- 2H-silver, -1.5% (0001) biaxial strain: GFN1-xTB (tight binding) energy relative to the unstrained cell 4.002 meV/atom, mean in-plane stress, positive in tension -2.370 GPa
- cubic strontium zirconate (Pm-3m, #221): LDA calculated band gap 3.2 eV
- Li2O (Pn-3m): GGA-PBEsol volume 12 Å³ per atom; vs lab value: Li2O (Fm-3m): volume 8.19 Å³/atom (diffraction)
- Hf2Ge (I4/mcm), +2% biaxial strain in the (001) plane: optB88-vdW volume 20 Å³ per atom
- HgZnS2 (Cm): HSE06@PBE calculated smallest direct gap 1.459 eV
- Nb2RuPt (P4/mmm): rev-vdW-DF2 formation energy -0.4 eV per atom
- Cd$_3$ZnTe$_2$Se$_2$ (Amm2, #38), [001] axis strained by -3.6%, remaining dimensions unchanged: GGA-PBEsol electron effective mass 0.06 electron masses
- Ca$_2$In$_2$O$_5$ (Ima2, #46): r²SCAN calculated band gap 1.4 eV
- HfCo$_2$ (Fd-3m, #227): r²SCAN (remark: doubtful) lowest optical phonon at the zone centre (negative if imaginary) 115.7 cm⁻¹
- CaMnSSe (Cm, #8), under uniaxial strain of -0.8% in the [100] direction: AM05 largest spin moment on one atom 4.244 μB
- Pb$_4$As (I4/mmm, #139), +4.5% [100]/[001] shear strain: LDA density of states within about 0.2 eV of the Fermi level 0.493 states/eV per atom, energy relative to the unstrained cell 3.497 meV/atom, shear stress 0.965 GPa
- Al₄CaGe₄Lu (P2/m, #10): WC density of states within about 0.2 eV of the Fermi level 0.203 states/eV per atom
- Ga2AlN3 (P3m1), +1.5% biaxial strain in the (0001) plane: GGA-PBE volume 12 Å³ per atom
- In$_4$AlAsSb$_4$ (P4mm, #99): PET-OMAD-S (machine-learned potential) volume 26 Å³ per atom
- Al$_8$P$_2$As$_3$Sb$_3$ (P3m1, #156): r²SCAN lattice constant a 4.098 Å, lattice constant c 27.07 Å, density 3.660 g/cm³, mean distance to the nearest neighbour 2.480 Å
- SrGeMoO$_6$ (P312, #149): GGA-PBE formation energy -2.1 eV per atom
- spinel-type lithium nickel oxide: GGA-PBE density 4.729 g/cm³, mean distance to the nearest neighbour 2.012 Å, lattice constant a 8.186 Å; vs lab value: LiNiO2 (layered, R-3m): density 4.8 g/cm³ (theoretical (crystallographic) density)
- ordered InSe$_{0.5}$S$_{0.5}$ (R3m, #160): PET-OMat-S+D3(BJ) (machine-learned potential) elastic constant C44 7.86 GPa
- copper indium oxide (P3m1, #156): GGA-PBEsol volume 14 Å³ per atom; vs lab value: CuInO2 (R-3m): volume 13.60 Å³/atom (diffraction)
- hafnium nitride (P6$_3$mc, #186): MS2 calculated band gap 0.0 eV; vs lab value: HfN (Fm-3m): band gap 0 eV (a metal, no gap)
- t-zirconia: GGA-PBEsol bulk modulus 191 GPa; vs lab value: ZrO2 (P21/c): bulk modulus 159 GPa (powder, 298 K, synchrotron X-ray diffraction under hydrostatic pressure)
- zeta-FeZn$_{13}$, -2% (001) biaxial strain: LDA calculated band gap 0.0 eV
- MoSiC2 (P63mc): LDA volume 11 Å³ per atom
- gallium telluride, sheet, uniaxial strain of +3% in the sheet plane, transverse to the shortest primitive vector: GGA-PBEsol (remark: without LO-TO splitting) highest zone-center phonon 285 cm⁻¹